First-principles data

| formula | space group | case | experimental value | functional | remark | formation energy [eV/atom] |
|---|---|---|---|---|---|---|
| Zn2PCl | P3m1 | - | - | r2SCAN+D3(BJ) | - | -0.55 |
| EuYNi2B8 | I4/mmm | - | - | PBE+U | - | -0.48 |
| Ta2CSi | Pmc21 | - | - | DFT (PBEsol) | - | -0.21 |
| W-Cr-Fe compound W3CrFe8 | P3m1 | - | - | r2SCAN meta-GGA | doubtful: it includes the strain energy of another functional's geometry | 0.22 |
| CrW2CN2 | Amm2 | - | - | DFT (PBE) | doubtful: it includes the strain energy of another functional's geometry | -0.19 |
| hafnium ruthenium nickel silicide (HfRuNiSi2) | I-4m2 | - | - | RPBE | doubtful: it includes the strain energy of another functional's geometry | -0.67 |
| Bi3Ta3Te4Se2 | P3m1 | - | - | MACE-MPA-0 (machine-learned potential) | doubtful: it includes the strain energy of another functional's geometry | -0.03 |
| cubic perovskite PbSnO3 | Pm-3m | started as Pmmm | - | DFT-LDA | - | -1.68 |
| lead cadmium sulfide (PbCd2S3) | Imm2 | - | - | DFT (PBE) | - | -0.58 |
| Co-In compound CoIn3 | P63/mmc | - | - | SevenNet-0 (machine-learned potential) | - | 0.23 |
| barium niobium tin oxide (Ba2NbSnO6) | P4/mmm | - | - | DFT (PBEsol) | - | -2.63 |
| cubic CdS | F-43m | - | formation enthalpy = -148 kJ/mol (give or take 0.022, at 298 K, by oxide melt solution calorimetry) | PBE+D3(BJ) | - | -0.68 |
| Ti3Co3Ge2Si | P-6 | - | - | DFT (PBE) | doubtful: it includes the strain energy of another functional's geometry | -0.62 |
| GeO2 | Fm-3m | - | GeO2 (amorphous): formation enthalpy = -128.4 kcal/mol (298 K) | RPBE | doubtful: it includes the strain energy of another functional's geometry | -0.71 |
| lead gallium telluride (Pb2Ga2Te5) | P-3m1 | - | - | rev-vdW-DF2 | doubtful: it relaxed to a cell whose proportions differ from the given one's by over 8% | -0.22 |
| barium hafnium titanium oxide (Ba3HfTi2O9) | P4mm | - | - | RPBE | doubtful: it includes the strain energy of another functional's geometry | -2.95 |
| ordered Sb2Se0.5Te2.5 | Cm | - | - | r2SCAN+D3(BJ) | - | -0.12 |
| Co-Ru-Cu compound CoRuCu | P3m1 | - | - | MACE-MPA-0 (machine-learned potential) | - | 0.21 |
| SnPtSe4 | - | sheet | - | DFT (PBEsol) | - | -0.37 |
| Ti-Ta compound TiTa2 | P-3m1 | - | - | PET-OMat-S (machine-learned potential) | - | 0.04 |
| ordered PbHf0.5Ti0.5O3 | Pmm2 | - | - | BLYP | doubtful: it includes the strain energy of another functional's geometry | -2.51 |
| antiperovskite Fe3GaC | - | - | - | DFT (PBEsol) | - | -0.12 |
| NaAu2N | P4/mmm | - | - | DFT-LDA | doubtful: it includes the strain energy of another functional's geometry | 0.35 |
| lanthanum cobalt aluminum oxide (La2CoAlO6) | P4/mmm | - | - | r2SCAN meta-GGA | doubtful: it includes the strain energy of another functional's geometry | -2.99 |
| ordered Sn0.1Si0.4Ge0.5 | Imm2 | - | - | DFT (PBEsol) | - | 0.04 |
| Sn-Bi compound SnBi5 | P-62m | - | - | DFT (PBE) | - | 0.11 |
| tantalum vanadium nitride (TaV2N3) | P-6m2 | - | - | DFT-LDA | doubtful: it includes the strain energy of another functional's geometry | -1.55 |
| cobalt iridium silicide (Co2IrSi6) | P-3m1 | - | - | r2SCAN meta-GGA | - | -0.44 |
| Rh-Ag-Ni compound Rh6AgNi | P-6m2 | - | - | MACE-MPA-0 (machine-learned potential) | - | 0.19 |
| ordered Ta0.5Nb0.5Fe2Ga | R-3m | - | - | MACE-MPA-0 (machine-learned potential) | - | -0.25 |
| Si3C2Ge | I-4m2 | - | - | PET-MAD-S 1.6 (machine-learned potential) | - | 0.11 |
| TaMoSe2Te2 | P-6m2 | - | - | SCAN | doubtful: it includes the strain energy of another functional's geometry | -0.42 |